Calculations on InGaO₃ [Cmc2₁, no. 36] (uniaxial [100] strain of -0.75%) with MACE-MPA-0+D3(BJ) (machine-learned potential) yield a lowest optical phonon frequency at Γ (imaginary shown as negative) of 68.60 cm⁻¹.
With r2SCAN+D4, we obtain for InTe [R3m, no. 160] a V/N of 36.3 Å3/atom. As measured, InTe (Fm-3m) has a volume of 29.22 Å³/atom (diffraction).